SCAN predicts that the (100) facet of NbNO (#109) (5.9 Å thick film) has a calculated energy band gap of 1.58 eV. Measurements on NbNO (P21/c) find a band gap of 2.3 eV (film, 40 nm, (100) face, absorption edge from transmittance and reflectance). GLLB-SC gives MgCdCl₄ (#12) a calculated energy band gap of 6.39 eV.